{"compound": "Ti2MoWSe2S2", "space_group": "P3m1, No. 156", "system": "m/n superlattice, m = 2, n = 2", "method": "PET-OMAD-S (machine-learned potential)", "formation enthalpy [eV atom⁻¹]": -0.8}
{"compound": "Cs2HgPbF6", "space_group": "P4/mmm, No. 123", "system": "m/n superlattice, m = 1, n = 1", "method": "DFT (PBE)", "electron band mass [m_0]": 0.51}
{"compound": "Bi2Te2Se", "system": "2D sheet, parallel bilayer, Te-on-Se stacking", "method": "PET-MAD-S 1.6+D3(BJ) (machine-learned potential)", "adhesion energy between the two layers [J/m2]": 0.332}
{"compound": "B2 KCl", "space_group": "Pm-3m", "method": "DFT (PBE)", "polycrystalline shear modulus in the Voigt-Reuss-Hill approximation [GPa]": 9.41, "VRH-averaged elastic modulus E [GPa]": 24.36, "elastic stiffness c11 [GPa]": 48.98, "elastic stiffness c12 [GPa]": 5.10, "elastic stiffness c44 [GPa]": 4.90, "isotropic Poisson ratio (VRH)": 0.294, "measured": "KCl (Fm-3m): shear modulus = 9.4 GPa (295 K, Voigt-Reuss-Hill average of measured elastic constants); KCl (cubic, Fm-3m): Young's modulus = 25 GPa (polycrystal, 293 K); KCl (rock salt, Fm-3m): Poisson's ratio = 0.28 (298 K, Hill average from single-crystal elastic constants, ultrasonic pulse)"}
{"compound": "tungsten(IV) sulfide", "system": "2D sheet, bilayer, one layer rotated by 180°, S directly above W", "method": "rev-vdW-DF2", "IP [eV]": 5.6}
{"compound": "C15 CaIr2", "space_group": "Fd-3m, No. 227", "method": "PET-OMAD-S (machine-learned potential)", "mean atomic volume [Å^3/atom]": 17}
{"compound": "Cs2Cd2Br3Cl3", "space_group": "R-3m, No. 166", "system": "m/n superlattice, m = 2, n = 2", "method": "r2SCAN meta-GGA", "calculated band gap [eV]": 1.6}
{"compound": "yttrium oxide chloride", "space_group": "P4/nmm, No. 129", "method": "SevenNet-0 (machine-learned potential)", "formation enthalpy [eV atom⁻¹]": -3.1, "measured": "formation enthalpy = -1020 kJ/mol, or -3.53 eV/atom (powder, 298 K, oxide melt drop solution calorimetry)"}
{"compound": "NaLaTiSnO6", "space_group": "P4mm, No. 99", "system": "m/n superlattice, m = 1, n = 1", "method": "DFT-LDA", "remark": "doubtful: it includes the strain energy of another functional's geometry", "formation enthalpy [eV atom⁻¹]": -2.8}
{"compound": "Zn4S2TeSe", "space_group": "I-42m, No. 121", "method": "DFT (PBE)", "calculated band gap [eV]": 1.4}
{"compound": "MgI2", "system": "sheet, two layers, parallel, I over I", "method": "HSE06 hybrid DFT", "calculated band gap [eV]": 4.5}
{"compound": "CuRh", "space_group": "P-3m1", "system": "3 + 3 superlattice", "method": "DFT (PBEsol)", "mean atomic volume [Å^3/atom]": 13}
{"compound": "NbWS2Te2", "space_group": "P3m1, No. 156", "method": "r2SCAN+rVV10", "remark": "doubtful", "electronic DOS in a window of about ±0.4 eV centered on the Fermi energy [states/eV per atom]": 0.432}
{"compound": "Li2Cu2TiS4", "space_group": "Cm, No. 8", "system": "m/n superlattice, m = 2, n = 2", "method": "DFT (PBE)", "remark": "doubtful", "harmonic mean of the directional hole effective masses [m_0]": 1.863}
{"compound": "MoTe2", "system": "sheet, two layers, turned 180°, Te over Mo", "method": "DFT-LDA", "IP [eV]": 5.0}
{"compound": "Cu2In5Sn", "space_group": "P4mm", "method": "r2SCAN meta-GGA", "mean atomic volume [Å^3/atom]": 22}
{"compound": "Pd2BiSn", "space_group": "P-6m2, No. 187", "method": "r2SCAN meta-GGA", "electronic DOS in a window of about ±0.4 eV centered on the Fermi energy [states/eV per atom]": 0.403}
{"compound": "LaThAg4", "space_group": "P6/mmm, No. 191", "system": "m/n superlattice, m = 1, n = 1", "method": "r2SCAN+D3(BJ)", "formation enthalpy [eV atom⁻¹]": -0.2}
{"compound": "K2PtC2", "space_group": "P-3m1, No. 164", "method": "r2SCAN meta-GGA", "electron band mass [m_0]": 0.26}
{"compound": "Fe4Sb2TeSe", "space_group": "P-6m2", "system": "1 + 1 superlattice", "method": "DFT (PBEsol)", "electronic DOS in a window of about ±0.4 eV centered on the Fermi energy [states/eV per atom]": 0.962, "spin polarization near EF [%]": -30.17, "highest spin moment of any atom [μB]": 1.506}
{"compound": "ZrBr2Cl2", "space_group": "P-1", "system": "1 + 1 superlattice", "method": "PBE+D3(BJ)", "avg. NN distance (Br) [angstrom]": 2.563}
{"compound": "moly disulfide", "system": "2D sheet, bilayer, 0° twist, S atop S", "method": "PBE+D3(BJ)", "lattice parameter a [angstrom]": 3.150, "average distance from each atom to its closest neighbor [angstrom]": 2.401, "thickness between the outermost atoms [angstrom]": 9.799, "interlayer separation d (center to center) [angstrom]": 6.661}
{"compound": "indium(II) sulfide", "system": "2D sheet, bilayer, 0° twist, S atop S", "method": "PBE+D3(BJ)", "IP [eV]": 6.2}
{"compound": "InGa3As2P2", "space_group": "Pm, No. 6", "system": "m/n superlattice, m = 2, n = 2", "method": "GFN1-xTB (tight binding)", "mean atomic volume [Å^3/atom]": 24}